At the PBE+D4 level, MgZn3O4 [No. 215] (-3% strain applied along the [001] axis) shows a computed energy gap of 1.18 eV. In the lab, MgZn3O4 (alloy, P63mc) shows a band gap of 3.83 eV (film, optical absorption).

At the HSE06 level, In4AlAs5 [No. 119] shows a computed energy gap of 0.86 eV.